Calculated properties

1. Mg-Al compound Mg₂Al (#70): r²SCAN volume per atom 21 Å3/atom
2. Cd2Ni(BF4)2F6 (P-3): r²SCAN+rVV10 volume per atom 12 Å3/atom
3. barium oxide Ba₂O (#164): r²SCAN volume per atom 33 Å3/atom
4. zinc manganese iron oxide Zn₄Mn₃Fe₄O₁₆ (#8): r²SCAN+U volume per atom 11 Å3/atom
5. O3-NaScO₂: r²SCAN volume per atom 12 Å3/atom; vs observed: volume 11.77 Å³/atom (diffraction)
6. cobalt vanadium telluride CoVTe₂ (#164): r²SCAN volume per atom 21 Å3/atom
7. Ti-Nb-Os-Au compound Ti₂NbOs₂Au₂ (#139): r²SCAN volume per atom 16 Å3/atom
8. BiMg₁₆Si₇O₃₁F (#160): r²SCAN0 volume per atom 10 Å3/atom
9. yttrium mercury telluride YHg₂Te₄ (#166): r²SCAN+rVV10 volume per atom 35 Å3/atom
10. Ba₂La₂Si₂O₉ (#14): r²SCAN volume per atom 17 Å3/atom
11. potassium tantalum molybdenum oxide KTaMoO₆ (#9): HSE volume per atom 16 Å3/atom
12. Fe-Tc-Tl compound Fe₂TcTl (#63): r²SCAN volume per atom 17 Å3/atom
13. Hf₃BN (#62): r²SCAN volume per atom 14 Å3/atom
14. TaNb2O6 (P21/c): r²SCAN volume per atom 12 Å3/atom
15. titanium vanadium oxide TiV₉O₂₅ (#2): HSE volume per atom 14 Å3/atom
16. lithium calcium arsenide LiCaAs (#62): r²SCAN+rVV10 volume per atom 20 Å3/atom
17. lithium hafnium nitride Li₂Hf₃N₄ (#186): r²SCAN volume per atom 11 Å3/atom
18. nickel oxide Ni₉O₁₄ (#5): r²SCAN+U volume per atom 10 Å3/atom
19. MoO(AsO₄) (#62): r²SCAN+U volume per atom 14 Å3/atom
20. Pb₂Sc₉N₆S₂ (#164): r²SCAN volume per atom 15 Å3/atom
21. CrB6O12 (R-3): r²SCAN+rVV10 volume per atom 10 Å3/atom
22. Cr₁₆SiB₁₅ (#38): GGA-PBEsol volume per atom 8 Å3/atom
23. Be2GeSiN4 (Pc): r²SCAN volume per atom 9 Å3/atom
24. Ir-Pt compound IrPt (#129): r²SCAN volume per atom 15 Å3/atom
25. copper indium niobium oxide CuIn₄Nb₅O₂₀ (#2): r²SCAN volume per atom 12 Å3/atom
26. rhodium monotelluride (#194): r²SCAN+rVV10 volume per atom 20 Å3/atom; vs observed: volume 19.51 Å³/atom (diffraction)
27. copper iridium telluride CuIrTe₂ (#160): optB86b-vdW volume per atom 23 Å3/atom
28. cesium lithium iodide CsLi₂I₃ (#63): r²SCAN volume per atom 37 Å3/atom
29. Ti2Au2Zn (I4/mmm): r²SCAN volume per atom 16 Å3/atom
30. MgNi28In8Ga3N8 (Pm): revTPSS volume per atom 11 Å3/atom
31. Bi₂CuB₂O₇ (#113): HSE06+D3 volume per atom 11 Å3/atom
32. rubidium thallium palladium iodide RbTlPdI₄ (#47): vdW-DF-cx volume per atom 41 Å3/atom